Simulation summary

[revPBE] TiO2(B) (C2/m), (001) surface, 12.5 Å film: ionisation energy = 6.71 eV [experimental value: TiO2 (P42/mnm): ionisation energy 7.36 eV (single crystal, (001) face, photoelectron spectroscopy)]
[PW91] Be (P63/mmc): near-Fermi-level density of states (DOS, window half-width ≈ 0.4 eV) = 0.066 states/eV per atom
[rev-vdW-DF2] ordered GeS0.5Se0.5 (Pmn21), substitutional Sn on the Ge site (SnGe) (next to 3 S), 1-in-16 replacement: substitutional energy = -0.42 eV
[WC] Zr4CN (Cmmm), (100) surface, 7.6 Å film (remark: doubtful: it includes the strain energy of another functional's geometry): surface energy σ = 2.45 J/m2